How well do first-principles methods describe Sr7Au3 (P63mc)?

Lattice constant a
- calculated, DFT (r2SCAN): 11.09 Å
- experiment: 11.07 Å (diffraction)

Lattice constant c
- calculated, DFT (r2SCAN): 7.237 Å
- experiment: 7.161 Å (diffraction)

Volume
- calculated, DFT (r2SCAN): 38.53 Å³/atom
- calculated, DFT-PBE: 38.85 Å³/atom
- calculated, r2SCAN+rVV10: 37.67 Å³/atom
- experiment: 38.00 Å³/atom (diffraction)